DFT results

antimony trifluoride [Ama2, orthorhombic] by r2SCAN+D3 => formation enthalpy -2.49 eV/atom [experimental value: formation enthalpy = -915.5 kJ/mol, or -2.372 eV/atom (orthorhombic, 298 K)]
AuSnF8 [C2/m] by r²SCAN => mean atomic volume 13.8 Å³/atom
lead selenide [I4/m, tetragonal] by r2SCAN+rVV10 => mean atomic volume 33.5 Å³/atom [experimental value: PbSe (Fm-3m): volume = 28.71 Å³/atom (diffraction)]
kyawthuite (bismuth antimonate) by r²SCAN => optical permittivity ε_opt 5.00
vanadium dioxide(M1) [P21/c, monoclinic] by r2SCAN+U+rVV10 (remark: the magnetic order is undecided) => largest local moment 0.82 Bohr magnetons, magnetization 0.40 T, lowest energy among non-FM spin configurations, referenced to FM 0.0 meV per magnetic atom
BeCN2 [R3m, rhombohedral] by HSE06 => calculated minimum direct energy gap 6.16 eV
Y3SbSe3 [Pm-3m] by r²SCAN => magnetization M 0.00 Bohr magnetons per atom
Th2Sb [I4/mcm, tetragonal] by r²SCAN => magnetization M 0.00 Bohr magnetons per atom
MoCsP2O7 [P21/c, monoclinic] by r2SCAN+U => magnetization M 0.00 Bohr magnetons per atom
CrLi2Cl4 [C2/c, monoclinic] by r2SCAN+U => largest local moment 3.46 Bohr magnetons, magnetization 0.00 T, lowest energy among non-FM spin configurations, referenced to FM -4 meV per magnetic atom
VMnCsO4 [P63, hexagonal] by r2SCAN+U => ρ 3.73 g/cm3, energy above the convex hull of competing phases -39 meV/atom
LaOSe [I4/mmm] by PBE => formation enthalpy -2.56 eV/atom
chalcopyrite AgInSe2 [I-42d] by HSE06 => calculated minimum direct energy gap 0.96 eV, ρ 5.59 g/cm3, energy above the convex hull of competing phases -53 meV/atom [experimental value: band gap = 1.24 eV (chalcopyrite), density = 5.81 g/cm³ (chalcopyrite, X-ray)]
Cr2CaSr2O5 [Immm, orthorhombic] by r²SCAN => ρ 4.85 g/cm3, cohesive energy 5.32 eV/atom
Fe4KRbO7 [P63mc, hexagonal] by r²SCAN => magnetization M 0.00 Bohr magnetons per atom
Nb4Li3S8 [P-3m1, trigonal] by r²SCAN => formation enthalpy -1.45 eV/atom
Mo3Mg2BaO12 [R-3c, rhombohedral], gap: HSE06, wavelength: 325, thickness: 500 by r2SCAN+U with independent particles and HSE06's gap, where absorption reaches 1 per μm => photon energy at which the absorption coefficient reaches 1 μm⁻¹ 5.76 eV
Rb5Co2F12 [P4/m] by r2SCAN+U (remark: the magnetic order is undecided) => largest local moment 3.14 Bohr magnetons, magnetization 0.17 T, lowest energy among non-FM spin configurations, referenced to FM 0.0 meV per magnetic atom
Na3Ca(SO4)2F [I222] by PBEsol => magnetization M 0.00 Bohr magnetons per atom
LiScSi [P-62m] by PBE => magnetization M 0.00 Bohr magnetons per atom
Lu2O3 [R-3c], no spin by r2SCAN+U => formation enthalpy -3.90 eV/atom [experimental value: Lu2O3 (Ia-3): formation enthalpy = -1878.2 kJ/mol (298.15 K)]
Ta3WC4 [Pm-3m] by r²SCAN => formation enthalpy -0.44 eV/atom
PtMg2H [I4/mcm, tetragonal] by PBE => formation enthalpy -0.50 eV/atom
GdMg4Tl3 [Amm2] by r²SCAN => largest local moment 7.44 Bohr magnetons, magnetization 0.00 T, modulus of the electron spin polarization P(E_F) 0.0 %, lowest energy among non-FM spin configurations, referenced to FM -88 meV per magnetic atom
tricadmium silicate [P4/nmm, tetragonal] by HSE06 => calculated minimum direct energy gap 2.52 eV
Pb2AgSbTe4 [Cmmm, orthorhombic] by PBE => formation enthalpy -0.20 eV/atom
nickel orthovanadate [R-3m, rhombohedral] by r2SCAN+U => mean atomic volume 10.7 Å³/atom [experimental value: Ni3V2O8 (Cmce): volume = 10.74 Å³/atom (diffraction)]
GaRhLi2 [F-43m, cubic] by r²SCAN => ρ 5.91 g/cm3, cohesive energy 3.35 eV/atom, DOS at the Fermi level 0.31 per eV per atom
FeV4P3 [P6322, hexagonal] by PBE => mean atomic volume 12.2 Å³/atom
Sn6Ir7Dy4 [I4mm, tetragonal] by r²SCAN (remark: 4f moments left out) => magnetization M 0.00 Bohr magnetons per atom
Al2SiO5 [P-1] by r²SCAN => mean atomic volume 9.2 Å³/atom [experimental value: Al2SiO5 (Pnnm): volume = 10.70 Å³/atom (298 K, diffraction)]
Hg4AsCl4 [C2/m] by HSE06 => calculated minimum direct energy gap 0.95 eV